{"compound": "CoNi2Cu3Sn2", "space_group": "Pm", "system": "-1.5% strain applied along the [100] axis", "method": "DFT-LDA", "DOS near EF (about ±0.2 eV) [states/eV per atom]": 0.591, "strain energy [meV/atom]": 1.156, "uniaxial stress (+ tensile, − compressive) [GPa]": -1.833}
{"compound": "IrPt3Si4", "space_group": "Pm", "method": "PET-MAD-S 1.6 (machine-learned potential)", "Voigt–Reuss–Hill shear modulus [GPa]": 78.79, "modulus of elasticity (Hill average) [GPa]": 204.3, "Poisson's ratio νH in the Hill approximation": 0.297, "polycrystalline longitudinal elastic wave velocity vl [km/s]": 4.684, "polycrystalline shear wave velocity [km/s]": 2.519, "θD from the mean sound velocity [K]": 340.5}
{"compound": "Mn3CoNi2P3", "space_group": "Amm2", "method": "r2SCAN meta-GGA", "total DOS at the Fermi energy [states/eV per atom]": 0.592, "spin polarization P close to the Fermi level [%]": -3.76, "largest local magnetic moment (spin contribution) [μ_B]": 3.309}
{"compound": "Ba2BiVO6", "space_group": "I4/m", "method": "GGA-PBE", "remark": "doubtful", "CBM effective mass [mₑ]": 2.14}
{"compound": "CsCl-type YMg", "method": "GGA-PBE", "DOS near EF (about ±0.2 eV) [states/eV per atom]": 1.283, "average vF [10⁵ m/s]": 3.072, "Voigt–Reuss–Hill shear modulus [GPa]": 20.16, "modulus of elasticity (Hill average) [GPa]": 52.03, "elastic constant C11 [GPa]": 51.67, "elastic constant C12 [GPa]": 36.27, "experimental value": "shear modulus 26.8 GPa (Voigt average from measured stiffnesses), C11 53.3 GPa, C12 36.4 GPa"}
{"compound": "Sr2TiRuO6", "space_group": "P4/mmm", "system": "biaxially strained by -1.5% in the (001) plane", "method": "PET-OMat-S (machine-learned potential)", "strain energy [meV/atom]": 5.508, "direction-averaged in-plane stress σip (positive for tension) [GPa]": -4.868}
{"compound": "Mn3Ta2O8", "space_group": "C2/c", "method": "r2SCAN meta-GGA", "net magnetization [Bohr magnetons per atom]": 0.00}
{"compound": "AsSI", "space_group": "Pnma", "system": "biaxially strained by +2% in the (001) plane", "method": "r²SCAN+D3(BJ)", "strain energy [meV/atom]": 3.152, "direction-averaged in-plane stress σip (positive for tension) [GPa]": 0.929}
{"compound": "Y2Sc2InGa2N7", "space_group": "Imm2", "system": "biaxially strained by +1% in the (010) plane", "method": "GGA-PBEsol", "calculated smallest valence-to-conduction band gap at the same k-point [eV]": 1.035}
{"compound": "δ-WN", "space_group": "P-6m2", "method": "GGA-PBE", "mean atomic volume [Å^3/atom]": 10.4, "experimental value": "volume 10.23 Å³/atom (diffraction)"}
{"compound": "VPt2Si3", "space_group": "Pmc21", "system": "biaxially strained by +3% in the (001) plane", "method": "MACE-MPA-0 (machine-learned potential)", "mean atomic volume [Å^3/atom]": 15.0}
{"compound": "InGaAs2", "space_group": "P3m1", "method": "RPBE", "mean atomic volume [Å^3/atom]": 27.5}
{"compound": "ε-Ag2V4O11", "space_group": "C2/m", "system": "-1.5% strain applied along the [001] axis", "method": "GGA-PBE", "mean atomic volume [Å^3/atom]": 12.4, "experimental value": "unstrained Ag2V4O11 (C2/m): volume 12.13 Å³/atom (diffraction)"}
{"compound": "SbVO4", "space_group": "I-4m2", "method": "GGA-PBEsol", "remark": "not the ground state", "DOS near EF (about ±0.2 eV) [states/eV per atom]": 0.347, "spin polarization P close to the Fermi level [%]": 67.27}
{"compound": "WC-type VN", "space_group": "P-6m2", "method": "DFT-LDA", "average vF [10⁵ m/s]": 2.575}
{"compound": "Pt2NiAg2Cu7", "space_group": "Pmm2", "system": "biaxially strained by +2% in the (001) plane", "method": "DFT-LDA", "mean atomic volume [Å^3/atom]": 12.5}
{"compound": "Hf2ZrTiN4", "space_group": "Cm", "system": "+1.5% biaxial strain in the (010) plane", "method": "GGA-PBE", "mean atomic volume [Å^3/atom]": 11.5}
{"compound": "CrBi2S2Te2", "system": "2D sheet, both in-plane lattice constants changed by +4.5%", "method": "GGA-PBE", "DOS near EF (about ±0.2 eV) [states/eV per atom]": 0.537, "spin polarization P close to the Fermi level [%]": 99.12, "largest local magnetic moment (spin contribution) [μ_B]": 3.623, "strain energy [meV/atom]": 24.49, "mean in-plane 2D stress (positive = tensile) [N/m]": 3.966}
{"compound": "OsSnTe", "space_group": "Pmn21", "method": "GGA-PBEsol", "mean atomic volume [Å^3/atom]": 21.7}
{"compound": "Sb2GaP2As", "space_group": "P3m1", "method": "r2SCAN meta-GGA", "DOS near EF (about ±0.2 eV) [states/eV per atom]": 0.181}
{"compound": "KLiNb2O6", "space_group": "R3", "method": "GGA-PBE", "remark": "doubtful", "harmonic mean of the directional hole effective masses [mₑ]": 2.280}
{"compound": "YBi2O4Cl", "space_group": "P4/mmm", "system": "+0.75% strain applied along the [001] axis", "method": "GGA-PBEsol", "CBM effective mass [mₑ]": 0.23}
{"compound": "MgCdSe2", "space_group": "R3m", "system": "+1% biaxial (10-10) strain at constant perpendicular cell length", "method": "GGA-PBE", "strain energy [meV/atom]": 1.758, "direction-averaged in-plane stress σip (positive for tension) [GPa]": 0.976}
{"compound": "BaSrCoO3", "space_group": "C2/c", "method": "PBE+U", "mean atomic volume [Å^3/atom]": 16.6}
{"compound": "FeCoO2", "space_group": "P2/m", "system": "biaxially strained by -0.75% in the (100) plane", "method": "GGA-PBEsol", "unit-cell parameter a [Å]": 3.144, "lattice parameter b [Å]": 2.768, "cell length c [Å]": 4.150, "ρ_calc [g/cm^3]": 6.824, "nearest-neighbor distance averaged over all atoms [Å]": 2.075, "shortest Co–neighbor distance in the first coordination shell [Å]": 2.075}
{"compound": "TiO2", "space_group": "P3221", "method": "GGA-PBE", "calculated smallest valence-to-conduction band gap at the same k-point [eV]": 3.441, "experimental value": "TiO2 (anatase, I41/amd): smallest direct gap 3.98 eV (experiment quoted from earlier work)"}
{"compound": "Al2InGaO6", "space_group": "R3", "system": "pressurized to 2 GPa", "method": "LAK", "CBM effective mass [mₑ]": 0.32}
{"compound": "Li2NbBiO6", "space_group": "R3", "system": "biaxially strained by +3.6% in the (0001) plane", "method": "GGA-PBEsol", "unit-cell parameter a [Å]": 5.533, "cell length c [Å]": 28.84, "ρ_calc [g/cm^3]": 5.366, "nearest-neighbor distance averaged over all atoms [Å]": 1.993, "shortest Nb–neighbor distance in the first coordination shell [Å]": 1.853, "longest Nb bond length in the first coordination shell [Å]": 1.888}
{"compound": "AsSbSTe2", "space_group": "Pm", "method": "r2SCAN meta-GGA", "calculated electronic band gap [eV]": 0.17}
{"compound": "InGa2N3", "space_group": "C222", "method": "PET-OMat-S (machine-learned potential)", "heat of formation [eV/atom]": -0.29}
{"compound": "W6Mo", "space_group": "R-3", "system": "biaxially strained by +3% in the (0001) plane", "method": "GFN1-xTB (tight binding)", "strain energy [meV/atom]": 42.00, "direction-averaged in-plane stress σip (positive for tension) [GPa]": 11.88}
{"compound": "Mn2Co3Pd3", "space_group": "P-4m2", "method": "MACE-MPA-0 (machine-learned potential)", "lowest optical phonon frequency at Γ (imaginary shown as negative) [1/cm]": 102.0}